- NbRu in P$\bar{6}$m2, in the MoRu lattice: DFT (PBE) (remark: without LO-TO splitting) highest-frequency Γ mode without LO–TO splitting 232 cm⁻¹
- Ge$_{2}$NBr, 2D sheet: SevenNet-l3i5 (machine-learned potential) (remark: without LO-TO splitting) highest-frequency Γ mode without LO–TO splitting 540 cm⁻¹
- 3R-MoS2 in R3m: PET-OMat-S+D3(BJ) (machine-learned potential) (remark: without LO-TO splitting) highest-frequency Γ mode without LO–TO splitting 452 cm⁻¹ [experiment: MoS2 (P63/mmc): highest zone-centre phonon = 470 cm⁻¹ (300 K, infrared reflectivity)]
- SrCaNb$_{2}$O$_{6}$ in P4/mmm: SevenNet-0 (machine-learned potential) (remark: without LO-TO splitting) highest-frequency Γ mode without LO–TO splitting 659 cm⁻¹
- CrMnB$_{8}$ in P2/m: SevenNet-l3i5 (machine-learned potential) (remark: without LO-TO splitting) highest-frequency Γ mode without LO–TO splitting 918 cm⁻¹
- PbGeSi14 in P-42m: MACE-MPA-0 (machine-learned potential) (remark: without LO-TO splitting) highest-frequency Γ mode without LO–TO splitting 426 cm⁻¹
- rock-salt ZnO in Fm-3m: rigid-ion Morse (force field) (remark: without LO-TO splitting) highest-frequency Γ mode without LO–TO splitting 332 cm⁻¹ [experiment: ZnO (P63mc): highest zone-centre phonon = 552 cm⁻¹ (the silent B1 mode, at 10 K, by inelastic neutron scattering, on a single crystal)]
- AgNaO in P4/nmm: MACE-MPA-0 (machine-learned potential) (remark: without LO-TO splitting) highest-frequency Γ mode without LO–TO splitting 361 cm⁻¹
- Nb$_{6}$NiZn in Pm$\bar{3}$: PET-OMat-S (machine-learned potential) (remark: without LO-TO splitting) highest-frequency Γ mode without LO–TO splitting 261 cm⁻¹
- beta-germanium nitride in P6$_{3}$/m: DFT (PBEsol) (remark: without LO-TO splitting) highest-frequency Γ mode without LO–TO splitting 890 cm⁻¹ [experiment: Ge3N4 (Fd-3m): highest zone-centre phonon = 856 cm⁻¹ (powder, Raman spectroscopy)]
- FePt$_{2}$Ni in P2/m: EAM (force field) (remark: without LO-TO splitting) highest-frequency Γ mode without LO–TO splitting 248 cm⁻¹
- Sr$_{2}$TiPbO$_{6}$ in P4/mmm: DFT (PBE) (remark: without LO-TO splitting) highest-frequency Γ mode without LO–TO splitting 727 cm⁻¹
- CSi$_{3}$ in P$\bar{4}$m2, under 9 GPa: PET-OMAD-S (machine-learned potential) (remark: without LO-TO splitting) highest-frequency Γ mode without LO–TO splitting 724 cm⁻¹
- 2H-tungsten diselenide in P6$_{3}$/mmc: rVV10 (remark: without LO-TO splitting) highest-frequency Γ mode without LO–TO splitting 291 cm⁻¹ [experiment: highest zone-centre phonon = 310 cm⁻¹ (resonant Raman scattering)]
- TiW in Cmmm, -1% biaxial strain in the (001) plane: PET-OMat-S (machine-learned potential) (remark: without LO-TO splitting) highest-frequency Γ mode without LO–TO splitting 215 cm⁻¹
- HfW$_{3}$C$_{2}$ in P6$_{3}$/mmc: DFT (PBEsol) (remark: without LO-TO splitting) highest-frequency Γ mode without LO–TO splitting 704 cm⁻¹
- HfGeO4 in Cmmm, +3% biaxial strain in the (001) plane: DFT-LDA (remark: without LO-TO splitting) highest-frequency Γ mode without LO–TO splitting 763 cm⁻¹
- wurtzite gallium nitride in P6$_{3}$mc, under biaxial strain of -0.5% in the (0001) plane: DFT (PBEsol) (remark: without LO-TO splitting) highest-frequency Γ mode without LO–TO splitting 682 cm⁻¹ [experiment: unstrained GaN (P63mc): highest zone-centre phonon = 692 cm⁻¹ (300 K, inelastic x-ray scattering)]
- RuCo$_{3}$GeSi$_{3}$ in R3: PET-OMat-S (machine-learned potential) (remark: without LO-TO splitting) highest-frequency Γ mode without LO–TO splitting 402 cm⁻¹
- AuNi$_{2}$ in Immm: EAM (force field) (remark: without LO-TO splitting) highest-frequency Γ mode without LO–TO splitting 226 cm⁻¹
- KCdSb in P4/nmm, uniaxial [110] strain of -1.5%: DFT (PBEsol) (remark: without LO-TO splitting) highest-frequency Γ mode without LO–TO splitting 145 cm⁻¹
- ScInO$_{3}$ in R32: r2SCAN meta-GGA (remark: without LO-TO splitting) highest-frequency Γ mode without LO–TO splitting 627 cm⁻¹
- In$_{2}$GaPAs$_{2}$ in Imm2: MACE-MPA-0 (machine-learned potential) (remark: without LO-TO splitting) highest-frequency Γ mode without LO–TO splitting 307 cm⁻¹
- Hf4Zr3Mn in Pmm2: MACE-MPA-0 (machine-learned potential) (remark: without LO-TO splitting) highest-frequency Γ mode without LO–TO splitting 159 cm⁻¹
- Sn$_{2}$ZrTiO$_{6}$ in P4mm: DFT-LDA (remark: without LO-TO splitting) highest-frequency Γ mode without LO–TO splitting 845 cm⁻¹
- Ge$_{2}$SiC in Pmm2, uniaxial [010] strain of +1%: DFT (PBE) (remark: without LO-TO splitting) highest-frequency Γ mode without LO–TO splitting 738 cm⁻¹
- Sr$_{2}$H$_{3}$I in P$\bar{3}$m1: DFT (PBE) (remark: without LO-TO splitting) highest-frequency Γ mode without LO–TO splitting 923 cm⁻¹
- tetragonal zirconium oxysulfide, uniaxial [110] strain of +1%: DFT (PBEsol) (remark: without LO-TO splitting) highest-frequency Γ mode without LO–TO splitting 571 cm⁻¹
- ordered Mg$_{0.75}$Zn$_{0.25}$ in Pm$\bar{3}$m: PET-OMat-S (machine-learned potential) (remark: without LO-TO splitting) highest-frequency Γ mode without LO–TO splitting 278 cm⁻¹
- B2 cobalt aluminide in Pm$\bar{3}$m, under biaxial strain of +1% in the (001) plane: EAM (force field) (remark: without LO-TO splitting) highest-frequency Γ mode without LO–TO splitting 289 cm⁻¹